Calculated properties

CaNi₂AgZn₂ intermetallic [P-3m1], on the lattice of CaAu2AgZn2; SevenNet-l3i5 (machine-learned potential); lowest q = 0 optical phonon frequency ν_opt (minus sign if imaginary) 42.87 cm-1
potassium sodium magnesium telluride (KNaMgTe₂) [I-4m2]; MS2; direction-averaged hole mass m_h (harmonic mean) 0.781 m0
CsCl-type AlY; PBEsol; volume per atom 22.6 Å^3/atom
CsLi2As [R-3m]; vdW-DF2; volume per atom 29.1 Å^3/atom
LaTaO4 [Cmc21], -3.6% biaxial strain in the (010) plane; PBEsol; volume per atom 13.1 Å^3/atom [expt.: unstrained LaTaO4 (Cmc21): volume = 13.61 Å³/atom (diffraction)]
vanadium tantalum boride (VTa₂B₂) [P4/mbm]; LDA; D(E) averaged from about 0.2 eV below to about 0.2 eV above E_F 0.315 states/eV per atom
Hg₃Cd₃SeTe₅ [Pmm2]; PET-OMat-S+D3(BJ) (machine-learned potential); lowest q = 0 optical phonon frequency ν_opt (minus sign if imaginary) 14.55 cm-1; mean κ_lat (T = 300 K) 0.608 W/mK; directionally averaged lattice thermal conductivity at 300 K without isotope scattering 0.609 W/mK
gallium indium nitride (GaIn₄N₅) [I-4m2], on the lattice of ScIn4N5; PBEsol; lowest q = 0 optical phonon frequency ν_opt (minus sign if imaginary) 80.51 cm-1